## LaSF in R-3m
WC results
computed minimum direct energy gap: 3.034 eV
expt.: LaSF (P4/nmm): band gap 2.8 eV (optical absorption edge)

## SrAl₂S₄ in No. 97, -0.8% biaxial strain in the (110) plane
QSGW results
computed minimum direct energy gap: 6.059 eV

## Tl2SeSO5 in P1
evGW0@r²SCAN results
computed minimum direct energy gap: 5.521 eV

## GaAlB₂P₄ in No. 38, on the lattice of GaAlB2As4
PBEsol results
computed minimum direct energy gap: 0.888 eV

## ZnAlAsSe in No. 160, -1.5% biaxial strain in the (0001) plane
mBJ results
computed minimum direct energy gap: 2.690 eV

## InBN2 in I-42d
evGW0@r²SCAN results
computed minimum direct energy gap: 3.044 eV

## GaAlO₃ in No. 148
TASK results
computed minimum direct energy gap: 6.255 eV
expt.: GaAlO3 (alloy, R-3c): band gap 6.45 eV (film, XPS energy-loss onset)

## Al₂BAs₂Sb in No. 44, on the lattice of Ga2BAs2Sb
HISS+SOC results
computed minimum direct energy gap: 2.320 eV

## Mg₂Zn₂S₃Te in No. 38, at 4 GPa
HSE06 results
computed minimum direct energy gap: 2.071 eV

## SrTe in No. 194, at 1.5 GPa
DD-r²SCANH results
computed minimum direct energy gap: 3.406 eV
expt.: SrTe (Fm-3m) at ambient pressure: smallest direct gap 3.6 eV (optical spectroscopy)

## InAlSb₂ in No. 160, -1.5% biaxial strain in the (0001) plane
HSE06 results
computed minimum direct energy gap: 1.127 eV

## Ca₂ICl₃ in No. 8
HSE06 results
computed minimum direct energy gap: 5.346 eV

## Al₃PAs₂ in No. 119
M05-2X results
computed minimum direct energy gap: 4.670 eV

## In₃GaAlN₅ in No. 8, at 4 GPa
HSE06 results
computed minimum direct energy gap: 1.633 eV

## Cs₂HfF₆ in No. 225
PBEsol results
computed minimum direct energy gap: 7.396 eV

## Cs6OTe2 in Fm-3m
DD-r²SCANH results
computed minimum direct energy gap: 3.294 eV